Ni₃Fe(100) surface (Pmmn), 8.1 Å slab by DFT (PBE) -> avg. NN distance rNN 2.462 Å, slab thickness d between the centres of the outermost atoms 6.086 Å, smallest interatomic separation 2.457 Å
Zr3NbN4 (Pm-3m) by DFT (PBE) -> density of states within about 0.4 eV of the Fermi energy 0.410 states/eV per atom, ΔH_mix relative to ZrN (Fm3̄m) and NbN (Fm3̄m) 6.155 meV atom⁻¹
GeBi₂Se₂Te₂ (R3m) by r2SCAN+rVV10 (remark: doubtful: the gap is so narrow that the bands may be inverted) -> effective mass of electrons 0.24 m0
BaPb₃S₂O₁₀ (Cm) by PW91 -> effective mass of electrons 0.80 m0
RhCoAl₂ (P4/mmm) by WC -> density of states within about 0.4 eV of the Fermi energy 0.369 states/eV per atom, spin polarization near EF 12.41 %, largest atomic spin magnetic moment 0.262 Bohr magnetons
chalcopyrite CuInS2 (I-42d) by DFT (PBEsol) -> a-axis length 5.484 Å, lattice parameter c 11.05 Å, ρ_calc 4.845 g cm⁻³, avg. NN distance rNN 2.334 Å, smallest interatomic separation 2.284 Å; vs experiment: a = 5.523, c = 11.12 Å, density 4.75 g/cm³ (chalcopyrite)
Pb₄S₃Se(112̄0) surface (R3̄m), 4.2 Å slab by PET-MAD-S 1.6 (machine-learned potential) -> γ_surf 0.2 J m-2
CuPt-ordered Ga2PAs (R3m), (11-20) surface, 7.8 Å film by WC -> IP 5.2 eV
alpha-cristobalite silica (P4₁2₁2), neutral Li interstitial (Liᵢ), O-rich limit, 24-atom supercell by DFT (r2SCAN) -> formation enthalpy 1.6 eV
Na₂PS₃ (C2/m) by DFT (PBE) -> theoretical band-gap energy 2.7 eV
SrCu₂O₃ (Cmmm) by DFT (r2SCAN) -> density of states within about 0.2 eV of the Fermi energy 0.297 states/eV per atom
zincblende SiGe by MACE-MPA-0 (machine-learned potential) -> volume per atom 22 Å³ per atom
rocksalt scandium nitride (Fm3̄m) by DFT (PBE) (remark: doubtful) -> Hill shear modulus 153.0 GPa, VRH-averaged elastic modulus E 365.4 GPa, elastic tensor component C11 385.5 GPa, elastic tensor component C12 106.1 GPa, elastic tensor component C44 162.6 GPa, Poisson's ratio (Hill) 0.194
CdMg₃Te₄ (Pm) by r2SCAN+D3(BJ) -> relative permittivity εr (electronic contribution, averaged over directions) 5.458, polarization-averaged long-wavelength refractive index 2.336
MgZnHgTe3 (Imm2) by r2SCAN+D3(BJ) -> volume per atom 32 Å³ per atom
Hf₄Co₇Ge₆ (Im3̄m), neutral missing Hf atom (v_Hf), 34-atom simulation cell by DFT (PBE) -> density of states within about 0.4 eV of the Fermi energy 0.492 states/eV per atom
rutile tin dioxide(100) surface (P4₂/mnm), 11.9 Å slab by DFT (PBEsol) -> electron affinity (EA) 6.6 eV; vs experiment: SnO2 (P42/mnm): electron affinity 4.8 eV
RbO(100) surface (Immm), 10.4 Å slab by DFT (PBEsol) -> γ_surf 0.4 J m-2
Bi₄Sb₄S₆Te₃Se₃ (Pm) by vdW-DF-cx -> theoretical band-gap energy 0.2 eV
Ga2NP (P3m1), Te substituting for P, 1 in 9 by DFT (PBEsol) (remark: doubtful) -> density of states within about 0.4 eV of the Fermi energy 0.084 states/eV per atom
TiTaRu₂Al₂ (Pmm2), Co-for-Ru substitution (Co_Ru) (next to 4 Al and 4 Ti), with 12.5% cobalt by DFT (PBEsol) -> a-axis length 3.090 Å, cell length b 4.300 Å, lattice parameter c 13.20 Å, average distance from the dopant site to its 8 nearest neighbors 2.594 Å, change in cell volume per atom -0.914 %
CsVAs₂Te₇(100) surface (C2), 5.3 Å slab by DFT (PBE) -> avg. NN distance rNN 2.732 Å, slab thickness d between the centres of the outermost atoms 4.259 Å, smallest interatomic separation 2.539 Å
Zn2SSe (R3m), neutral S-on-Se antisite, 28-atom cell, from the pure elements by LAK (remark: doubtful: it includes the strain energy of another functional's geometry) -> formation enthalpy -0.6 eV
C (I41/amd), under -1% of biaxial strain in the (001) plane by DFT (PBEsol) -> a-axis length 2.490 Å, lattice parameter c 3.566 Å
Ti₃N₂(0001) surface (R3̄c), 4.8 Å slab by BLYP (remark: doubtful: it includes the strain energy of another functional's geometry) -> γ_surf 2.3 J m-2
Ba3Ti2NbO9 (P-3m1) by SevenNet-l3i5 (machine-learned potential) -> Hill shear modulus 81.62 GPa, VRH-averaged elastic modulus E 206.0 GPa, Γ-point frequency of the computational cell's topmost phonon branch 583.1 cm⁻¹, ΔH_mix relative to BaTiO₃ (Pm3̄m) and BaNbO₃ (Pm3̄m) -14.49 meV atom⁻¹, Poisson's ratio (Hill) 0.262, polycrystalline longitudinal sound velocity 6.458 km/s
PbGeS₃, two-dimensional (2D) nanosheet by PBE+D3(BJ) -> IP 5.7 eV
manganese pyrovanadate (Mn₂V₂O₇) (C2/m) by optB86b-vdW -> largest atomic spin magnetic moment 4.010 Bohr magnetons; vs experiment: Mn2V2O7 (alpha, triclinic, P-1): ordered moment 5.19 μB (single crystal, for Mn, 4 K, single-crystal neutron diffraction refinement)
rhombohedral bismuth triiodide, two-dimensional (2D) nanosheet, 4-layer stack by HSE06+D3(BJ) -> electron affinity (EA) 3.8 eV
delta-Al3Ni2 (P-3m1), (0001) surface, 14.6 Å film by DFT (PBEsol) -> workfunction 4.3 eV
BaIn₂Al₂(010) surface (Imm2), 9.5 Å slab by DFT (PBEsol) -> density of states within about 0.2 eV of the Fermi energy 0.557 states/eV per atom
CsRbClI(112̄0) surface (R3m), 7.7 Å slab by DFT (PBEsol) -> IP 5.1 eV